Computed values

monoclinic RaCu₂ThS₄(100) surface [C2/m, monoclinic]
functional: r2SCAN
γ_surf: 0.6 J/m²

Li3TiTaSi2O10 [Cmme]
functional: PBEsol
ρ: 4.25 g/cm^3
E_compound − E_competing phases: 35 meV per atom

tetragonal CdIn₂GeN₄ [I4̄2m, tetragonal]
functional: HSE06
minimum swap energy ΔE_swap over pairs of unlike atoms: 0.54 eV

monoclinic Ge₂SiN₄(101̄) surface [P2₁/m, monoclinic]
functional: r2SCAN
remark: may be polar
γ_surf: 2.1 J/m²

Ca3Ga4O9 [Cmm2]
functional: HSE06
net magnetization: 0.0 μB per atom

orthorhombic LaTaO₄(100) surface [Pna2₁, orthorhombic]
functional: r2SCAN
γ_surf: 0.8 J/m²

monoclinic Fe₂RhO₃(BO₃) [Pm, monoclinic]
functional: r2SCAN+U
heat of formation: -1.7 eV/atom

rhombohedral Tl₂CaTe₂ [R3̄m, rhombohedral]
functional: optB86b-vdW
ρ: 6.79 g/cm^3
E_compound − E_competing phases: 40 meV per atom

hexagonal LaNiO₃ [P6̄2c, hexagonal]
functional: r2SCAN
mean atomic volume: 11 Å³/atom
experimental value: LaNiO3 (R-3c): volume 11.25 Å³/atom (diffraction)

tetragonal MgZnSnO₄ [I4̄2d, tetragonal]
functional: r2SCAN
bulk modulus B: 156 GPa

ScGeTe3 [P21/m]
functional: r2SCAN+rVV10
ρ: 5.60 g/cm^3
E_compound − E_competing phases: 72 meV per atom
E_coh: 3.83 eV/atom
DOS(EF): 0.37 per eV per atom

monoclinic BiIn₂O₃F₃(011) surface [P2₁/c, monoclinic]
functional: r2SCAN+rVV10
γ_surf: 0.8 J/m²

rhombohedral Ir₃O₈ [R3̄, rhombohedral]
functional: r2SCAN
calculated band gap: 0.0 eV

claudetite As₂O₃ [P2₁/c, monoclinic]
functional: HSE06
calculated band gap: 4.7 eV
experimental value: band gap 4.0 eV (monoclinic)

rhombohedral AgNiAlBr₆ [R3, rhombohedral], compare: mixture
functional: RPBE against the same mixture relaxed again
RPBE formation energy with respect to the mixture of competing phases: 92 meV per atom

Sr2CoN2 [I4/mmm]
functional: r2SCAN
mean atomic volume: 19 Å³/atom

trigonal Ga₂SiS₂ [P3̄m1, trigonal]
functional: r2SCAN+D4
heat of formation: -0.6 eV/atom

Sc4V6C9 [Cm]
functional: r2SCAN
ρ: 4.89 g/cm^3
E_compound − E_competing phases: 76 meV per atom
E_coh: 6.51 eV/atom
DOS(EF): 0.30 per eV per atom

rhombohedral Zr₂Fe₃Ni(022̄1) surface [R3̄m, rhombohedral]
functional: r2SCAN
work function: 4.0 eV

trigonal YCd₂AsSe₂ [P3̄m1, trigonal]
functional: r2SCANh
mean atomic volume: 28 Å³/atom

TaVO5 [P21/c]
functional: r2SCANh
heat of formation: -2.8 eV/atom

tetragonal YPa₃N₄ [P4/nmm, tetragonal]
functional: r2SCAN
mean atomic volume: 15 Å³/atom

trigonal Ba₃Ta₂VO₉ [P3̄m1, trigonal]
functional: r2SCAN
ρ: 7.87 g/cm^3
E_compound − E_competing phases: -42 meV per atom
E_coh: 6.72 eV/atom

tetragonal K₂CdSnO₄(101) surface [I4̄, tetragonal]
functional: r2SCAN
remark: perhaps lowered by a distortion
γ_surf: 0.6 J/m²

tetragonal CoFeN₂ [I4̄2d, tetragonal]
functional: r2SCAN
mean atomic volume: 10 Å³/atom

orthorhombic SrCu₂TiS₄ [Ama2, orthorhombic]
functional: r2SCAN+rVV10
mean atomic volume: 21 Å³/atom

NaDyO2 [C2/c]
functional: HSE06
remark: 4f levels left out
calculated band gap: 5.9 eV

orthorhombic Ga₆Te₅Se [Cmc2₁, orthorhombic]
functional: r2SCAN+rVV10
net magnetization: 0.0 μB per atom

rhombohedral LaSiTe₃ [R3̄, rhombohedral]
functional: r2SCAN+rVV10
heat of formation: -0.9 eV/atom

monoclinic PbSn₂WSe₅ [Pc, monoclinic]
functional: HSE06+D3
net magnetization: 0.0 μB per atom

tetragonal BaZnAsF [P4/nmm, tetragonal]
functional: the study of doping limits (r2SCAN, against HSE06's band edges)
E_pin(p-type) − E_VBM: -0.61 eV
n-type doping limit below the conduction band minimum: -0.30 eV

FeCo2BeSi2 [Cmmm]
functional: r2SCAN
remark: the magnetic order is undecided
net magnetization: 0.1 μB per atom